Simulation summary

According to r2SCAN, Ba2LaNbO6 [C2/m] (+1.5% biaxial strain in the (010) plane) has a largest La–ligand distance in the first coordination shell of 2.431 angstrom and an ε⊥ (normal to the (010) plane) of -1.285 %.

Experimentally, Y2Si3N4O3 (P-421m) has a = 7.59, c = 4.92 Å. According to PBE, N-melilite (Y₂Si₃N₄O₃) has a theoretical density of 4.216 g/cm3, an average nearest-neighbor distance of 1.804 angstrom, a unit cell dimension a of 7.640 angstrom, a unit-cell parameter c of 4.940 angstrom and an average nearest-neighbor distance at the 9-coordinate Y site of 2.565 angstrom.

According to PBE+U, Ba4VMo2O12 [C2/m] has a ΔEf of -2.8 eV/atom.

When Si (Fd-3m) is measured, the transverse speed of sound is 5.39 km/s (single crystal) and the Debye temperature is 658 K (value at 0 K). According to LDA, hexagonal diamond Si has a speed of sound (shear waves, polycrystal) of 5.138 km s⁻¹ and a Debye temperature from elastic constants of 625.8 K.

Experiment gives unstrained SiC (3-layer polytype, F-43m) a highest zone-centre phonon of 795 cm⁻¹ (Raman). According to PET-OMAD-S (machine-learned potential), 2H-SiC [P6₃mc, no. 186] (ε = -1.5% along [0001], all other strain components zero) (remark: without LO-TO splitting) has a highest-frequency Γ mode without LO–TO splitting of 856 1/cm.

Experimentally, unstrained TlMo3Te3 (P63/m) has a volume of 25.20 Å³/atom (diffraction). At the PET-OMat-S (machine-learned potential) level, TlMo₃Te₃ [P6₃/m, no. 176] (-0.75% [112̄0] uniaxial strain) shows a volume of 27 Å³ per atom.

According to HSEsol, ordered Ga₀.₅Al₀.₅N [P4/mmm, no. 123] has a calculated energy band gap of 2.4 eV.

According to PBE+D3(BJ), Pt3SSe5 [R3] (+3% biaxial strain in the (0001) plane) has a volume of 20 Å³ per atom.

At the SevenNet-0 (machine-learned potential) level, Al₅Co₃Ru₂ [P6̄m2, no. 187] shows a minimum optical phonon frequency ω_min at the Γ point (imaginary modes negative) of 36.47 1/cm.

At the PBE+D3(BJ) level, ordered Mg₀.₅Zn₀.₅O [P3m1, no. 156] (remark: doubtful: it includes the strain energy of another functional's geometry) shows a total-energy difference E − E_Amm2 of 25.21 meV/atom.

According to r2SCAN, ordered Mo₀.₅W₀.₅O₃ [P4mm, no. 99] ((001)-plane biaxial strain: +0.75%) has a half-trace of the in-plane stress tensor (compression negative) of 3.304 GPa.

At the PBE level, ReMoS₂Te₂ [Imm2, no. 44] shows a unit cell dimension a of 7.066 angstrom, a b-axis length of 7.366 angstrom, a unit-cell parameter c of 10.33 angstrom, a theoretical density of 7.433 g/cm3, an average nearest-neighbor distance of 2.505 angstrom and a shortest S nearest-neighbour distance of 2.352 angstrom.